Formula	Symmetry	Case	Method	Result	experiment
AgPdF3	R-3c, no. 167	-	DFT (r2SCAN)	density 6.49 g/cm³; energy above competing phases 4 meV/atom; cohesive energy 3.24 eV/atom	-
SiAsH	P213, no. 198	-	hybrid DFT (HSE06)	computed band gap 2.87 eV	-
InGaO3	Pnma, no. 62	nonmagnetic calculation	DFT-PBE	volume 11.0 Å³ per atom	InGaO3 (P63/mmc): volume 11.42 Å³/atom (diffraction)
PdTi2S4	Cm, no. 8	-	DFT (r2SCAN)	magnetic moment 0.00 μB per atom	-
BaPbTi2O6	I4mm, no. 107	-	DFT-PBE	computed band gap 2.17 eV	-
Sc2S3	Fddd, no. 70	nonmagnetic calculation	DFT (r2SCAN)	shear modulus 42 GPa; Young's modulus 102 GPa	-
La2Pd2Sn	P4/mbm	-	DFT (r2SCAN)	formation energy -0.95 eV per atom	-
CoMnO(AsO4)	C2/c	-	a test of r2SCAN+U's magnetic order (no splitting calculated)	mean altermagnetic splitting in HSE06 0.000 eV	-
NaCo2GaSe4	I-42m, no. 121	-	DFT (r2SCAN)	largest atomic moment 2.33 μB; magnetisation 0.00 T; lead of parallel spins over the best other order -107.5 meV per magnetic atom	-
KSbS2	C2/c, no. 15	-	r2SCAN+rVV10	magnetic moment 0.00 μB per atom	-
K2P3	Fmmm	-	HSEsol	volume 28.0 Å³ per atom	-
BaLu2Te4	C2/m, no. 12	-	r2SCAN+rVV10	volume 37.2 Å³ per atom	BaLu2Te4 (Pnma): volume 33.78 Å³/atom (293 K, diffraction)
Mg4O(SO4)3	P-43m, no. 215	-	hybrid DFT (HSE06)	computed least direct gap 7.05 eV	-
NaMgAlO3	C2/m, no. 12	-	hybrid DFT (HSE06)	magnetic moment 0.00 μB per atom	-
PdInGa	P4/nmm, no. 129	-	DFT (r2SCAN)	magnetic moment 0.00 μB per atom	-
KInSe2	I-42d, no. 122	-	r2SCANh	formation energy -1.11 eV per atom	-